formula  symmetry  case  theory  computed VBM–CBM gap [eV]  observed
zinc-blende AlAs  F-43m  -  PBE+D3  1.5  band gap 2.16 eV (approximate)
ordered In0.5Sc0.25Al0.25N  #156  on the lattice of In2GaAlN4  HSEsol  1.9  -
SrPbNb2O6  #123  -  HSE06  0.0  -
zinc blende ZnS  -  +1% biaxial strain in the (001) plane  HSE06@PBE  3.3  unstrained ZnS (zinc blende, F-43m): band gap 3.68 eV (direct, bulk)
beta-K2Hg3Ge2S8  -  -  r2SCAN+D3(BJ)  1.9  band gap 2.7 eV (monoclinic)
ordered GaP0.5As0.5  #115  on the lattice of Al2PAs  PBE0@PBE  2.5  unstrained GaP0.5As0.5 (alloy, F-43m): band gap 2.0 eV (300 K)
thortveitite-type In2Si2O7  -  +3% biaxial strain in the (100) plane, other dimensions held  HSE06@PBE  4.4  -
Ta3VO10  #6  at 2 GPa  mBJ  1.4  -
FeCo2Si  #225  +0.5% biaxial strain in the (001) plane  PBEsol  0.0  -
SnSi3O8  R3m  at 1.5 GPa  HSE06@PBE  5.0  -
SnMgO2  #129  -  LDA  1.9  -
double perovskite Ba2CaWO6  #225  +1.6% biaxial strain in the (001) plane  HSE06@PBE  4.5  unstrained Ba2CaWO6 (I4/m): band gap 3.6 eV (powder, diffuse reflectance)
Ta2Ag  #164  -  PBEsol+SOC  0.0  -
NaInH4  #166  -  rev-vdW-DF2  0.0  -
Sb2Te2S  -  sheet  r2SCAN  0.9  -
Al2Ni  #164  -  r2SCAN  0.0  -
AlNbO4  #65  +1% biaxial strain in the (001) plane  HSE06@PBE  3.3  -
CoV2S2Se2  #8  +1% biaxial strain in the (001) plane, other dimensions held  LDA  0.0  -
ScBiO3  #8  -  PBEsol  2.1  -
ZnO  -  -1% uniaxial strain along [0001]  PBE0@PBE  3.2  unstrained ZnO (wurtzite, P63mc): band gap 3.2 eV
TaSbO5  #107  at 12 GPa  PBE  1.6  -
ordered PbHf0.5Zr0.5O3  #87  -  revTPSS  2.1  -
rutile (TiO2)  -  at 5 GPa  HSEsol  3.2  TiO2 (rutile, P42/mnm) at ambient pressure: band gap 3.05 eV (298 K)
CsSnF3  Pm-3m  -  PBE+SOC  1.4  -
ZnTiO2Cl2  #25  -  GW (G₀W₀@PBE)  4.5  -
ordered Hf0.75Zr0.25O2  #65  at 5 GPa  PBE0@PBE  6.2  -
AgInAsCl  #24  -  r2SCAN  0.5  -
ordered Ga0.5Al0.5As  #156  on the lattice of GaAlP2  HSE06@PBE  1.9  -
NiO  -  sheet, -2.4% uniaxial strain in its plane, at right angles to a shortest lattice vector  RPBE  0.0  -
rhombohedral BaTiO3  -  +2% biaxial strain in the (0001) plane, other dimensions held  HSE06  4.0  unstrained BaTiO3 (perovskite, P4mm): band gap 3.22 eV
TaMoS2Se2  #156  at 1.5 GPa  r2SCAN  0.0  -
YSc4InN6  #12  -  rSCAN  1.2  -